First-principles data

- rhombohedral Bi2Te3: r2SCAN+rVV10 bulk modulus B 29 GPa; vs lab value: bulk modulus 37.4 GPa (at room temperature)
- Sn7Co3 (Im-3m): DFT-r2SCAN V/N 19.3 A^3/atom
- AgZnInO3 (R3m), elements: metals: DFT-r2SCAN ΔE for the lowest-energy site swap of two unlike atoms 0.98 eV
- OsC3O3Cl2 (P31): DFT-r2SCAN calculated density 2.69 g/cc, crystal binding energy relative to isolated atoms 5.54 eV per atom
- Pd2B (Pa-3): DFT-r2SCAN bulk modulus B 211 GPa
- GaIrYb (Pnma): DFT-r2SCAN shear modulus 34 GPa, elastic modulus 93 GPa
- Mg2N (P63mc): r2SCAN+rVV10 formation enthalpy -0.64 eV per atom
- Pt3Mo (C2/m): DFT-r2SCAN bulk modulus B 287 GPa
- Fe2Ba3O6 (I4/mmm): r2SCAN+U maximum on-site magnetic moment 3.72 Bohr magnetons, μ0M 0.00 T, ferromagnetic stabilization energy relative to the lowest competing magnetic order -168 meV per magnetic atom
- ThPb2O4 (I4/mmm): r2SCAN+rVV10 magnetic moment per atom 0.00 μB/atom
- ZnErSi (P63/mmc): DFT-r2SCAN bulk modulus B 97 GPa
- Ir2Nd2O7 (Fd-3m): DFT-PBEsol (remark: 4f moments left out) magnetic moment per atom 0.00 μB/atom
- Cu4YP2(101) surface (P42/mnm): RPBE H adsorption energy (RPBE) -0.30 eV, energy of adsorption of CH3 (GGA-RPBE) 0.68 eV, ΔE_H* − ΔE_CH3* from RPBE -0.97 eV
- MoSrS4 (C2/m): DFT-HSE06 theoretical Eg 1.60 eV
- PdCaF4 (I4/mcm): DFT-HSE06 theoretical Eg 3.43 eV
- CaNb2O4 (Pbcm): DFT-r2SCAN shear modulus 88 GPa, elastic modulus 224 GPa
- AlCoBeO4 (Pnma): DFT-HSE06 theoretical Eg^dir 4.18 eV
- Ta4ThS8 (P63/mmc): DFT-r2SCAN V/N 21.0 A^3/atom
- VMgO2 (Fd-3m): DFT-HSE06 theoretical Eg^dir 3.08 eV, calculated density 4.64 g/cc, energy above the convex hull of competing phases -3 meV per atom
- MgCuSiPN4(123) surface (I-4): DFT-r2SCAN (remark: may be polar) surface formation energy 2.28 J/m^2
- ordered Hg0.5Cd0.5S(11-20) surface (P3m1): the study of adsorption in HSE06 (starting from r2SCAN+rVV10's structures) E_ads of CO (HSE06) -0.17 eV
- CuSi2P3 (Cmc21): the study of doping limits (r2SCAN, against HSE06's band edges) p-type doping limit above the VBM -0.36 eV, n-type doping limit below the conduction band minimum -0.07 eV
- YGdRb2O4 (P2/m): r2SCAN+rVV10 calculated density 5.82 g/cc, energy above the convex hull of competing phases 2 meV per atom, crystal binding energy relative to isolated atoms 5.68 eV per atom
- ZnAg2SiS4 (I-4): r2SCAN+rVV10 V/N 20.5 A^3/atom